Simulation summary

| formula | space group | functional | average volume per atom [Å³ per atom] | experimental value |
|---|---|---|---|---|
| BaGeH$_{3}$ | C2/m, No. 12 | HSE06 | 19.3 | - |
| Rb2TiBr6 | Fm-3m | r2SCAN+rVV10 | 31.2 | - |
| NaErTe2 | R-3m | r2SCAN+rVV10 | 30.5 | - |
| CsCrBr2Cl | C2221 | r2SCAN+rVV10 | 29.3 | - |
| Co$_{17}$Y$_{2}$ | R$\bar{3}$m, No. 166 | r2SCAN | 12.6 | - |
| Li2Lu2CdTe5 | P3m1 | HSE06 | 29.3 | - |
| CoMnSrSi$_{2}$ | P4/mmm, No. 123 | r2SCAN | 17.7 | - |
| SrCs$_{2}$F$_{4}$ | I4/mmm, No. 139 | r2SCAN | 23.9 | - |
| Fe$_{3}$ZnO$_{4}$ | C2/c, No. 15 | PBE+U | 10.6 | - |
| Ru$_{3}$NdB$_{2}$ | P6/mmm, No. 191 | r2SCAN | 13.4 | volume = 13.32 Å³/atom (diffraction) |
| IrO$_{2}$F$_{2}$ | Cc, No. 9 | r2SCAN | 12.5 | - |
| BeY$_{2}$O$_{4}$ | Pnma, No. 62 | r2SCAN | 13.0 | volume = 12.98 Å³/atom (diffraction) |
| GaZnBa | Pmma, No. 51 | r2SCAN | 28.7 | - |
| Li$_{6}$KSbO$_{6}$ | R$\bar{3}$m, No. 166 | PBE | 10.4 | - |
| NaSc2NbO6 | R3 | r2SCANh | 11.8 | - |
| Be$_{2}$OsCoV$_{4}$ | Pm, No. 6 | r2SCAN | 11.6 | - |